Formula & Space group & System & observed & Theory & Remark & Cell volume per atom [Å³/atom] \\
\hline
ZnLaAg2 & R-3m & - & - & PBEsol & - & 21.8 \\
monoclinic Ge$_{2}$Bi$_{2}$Te$_{3}$Se$_{3}$ & Cm, monoclinic & - & - & r2SCAN+D3(BJ) & - & 31.3 \\
tetragonal SrZnSi$_{3}$ & I4mm, tetragonal & - & - & r2SCAN & - & 19.3 \\
tetragonal KCd$_{2}$InSe$_{4}$ & I$\bar{4}$2m, tetragonal & - & - & MS0 & doubtful: it relaxed to a cell whose proportions differ from the given one's by over 8% & 31.8 \\
B20 PtAl & - & under uniaxial strain of +3.6% in the [111] direction & - & HSE06 & - & 14.7 \\
rhombohedral CdZn$_{3}$SnO$_{6}$ & R3m, rhombohedral & - & - & HSE06 & - & 12.6 \\
trigonal TiGe$_{3}$C$_{4}$ & P3m1, trigonal & - & - & PET-OMAD-S (machine-learned potential) & - & 12.2 \\
cubic ZrPtGe & F$\bar{4}$3m, cubic & - & ZrPtGe (Pnma): volume 16.91 Å³/atom (295 K, diffraction) & PET-OMat-S (machine-learned potential) & - & 19.9 \\
tetragonal indium niobate (InNbO$_{4}$) & I$\bar{4}$m2, tetragonal & - & InNbO4 (P2/c): volume 11.96 Å³/atom (diffraction) & SCAN+rVV10 & - & 13.8 \\
Be2SSe & P-4m2 & at 2 GPa & - & PET-OMat-S (machine-learned potential) & - & 15.5 \\
orthorhombic V$_{6}$CN$_{5}$ & Amm2, orthorhombic & - & - & HSE06 & - & 9.0 \\
hexagonal sodium diselenide (NaSe) & P6$_{3}$/mmc, hexagonal & - & - & PET-OMat-S (machine-learned potential) & - & 26.1 \\
PtIrAl2 & I-4m2 & - & - & MS-PBEl & - & 14.1 \\
tetragonal Hf$_{2}$ZrAgN & P4/mmm, tetragonal & - & - & r2SCAN+SOC & - & 17.3 \\
hexagonal aluminum oxide (Al$_{2}$O$_{3}$) & P6$_{3}$/mmc, hexagonal & under an applied pressure of 12 GPa & Al2O3 (R-3c) at ambient pressure: volume 8.47 Å³/atom (diffraction) & rSCAN & - & 8.6 \\
orthorhombic MgZn$_{2}$Cd$_{4}$O$_{7}$ & Imm2, orthorhombic & - & - & LDA & - & 13.8 \\
Mg2Ir2Al & Immm & - & - & MACE-MPA-0 (machine-learned potential) & - & 17.1 \\
tetragonal HfAgZn & P4/nmm, tetragonal & - & - & vdW-DF-cx & - & 17.3 \\
HfSeS4 & P-1 & - & - & SevenNet-l3i5+D3(BJ) (machine-learned potential) & doubtful: it relaxed to a cell whose proportions differ from the given one's by over 8% & 20.2 \\
orthorhombic Cu$_{2}$In$_{4}$SbAsTe$_{4}$ & C222, orthorhombic & - & - & r2SCAN & - & 30.8 \\
orthorhombic Rh$_{3}$Pd$_{3}$Zn$_{3}$InGa$_{2}$ & Cmm2, orthorhombic & under an applied pressure of 2 GPa & - & r2SCAN & - & 14.1 \\
orthorhombic B$_{3}$N$_{2}$P & C222, orthorhombic & under an applied pressure of 6 GPa & - & PET-MAD-S 1.6 (machine-learned potential) & - & 7.7 \\
tetragonal WZnAl$_{2}$ & I$\bar{4}$m2, tetragonal & - & - & PBEsol & - & 14.4 \\
tetragonal Sr$_{2}$Cu$_{2}$ZnO$_{2}$Se$_{2}$ & I4/mmm, tetragonal & - & - & PBEsol & - & 16.3 \\